Crystal	Space group	Theory	Formation energy from the elements [eV atom⁻¹]	lab value
ThPtP	#109	PBEsol	-1.40	-
La(CN2)F	#63	r2SCAN	-1.90	-
ScRhPd4H4	#65	r2SCAN	-0.37	-
NaSnBr3	P63	r2SCAN+rVV10	-1.17	-
LaLuCCl2	P3m1	r2SCAN+D4	-1.71	-
CaTe3	#164	r2SCAN+rVV10	-0.85	-
Mg2Pt4Si	#123	r2SCAN	-0.80	-
AlBr2O4(ClO2)	P1	r2SCAN	-0.50	-
Na2Sr2PbO5	P-1	r2SCAN	-2.05	-
Sr4GaGe3	Pmm2	r2SCAN	-0.69	-
LiHg3	#194	r2SCAN	-0.21	formation enthalpy = -112.1 kJ/mol, or -0.2905 eV/atom (291 K, thermochemical data quoted from Bichowsky and Rossini)
MgPd2Sn2	#164	r2SCAN	-0.54	-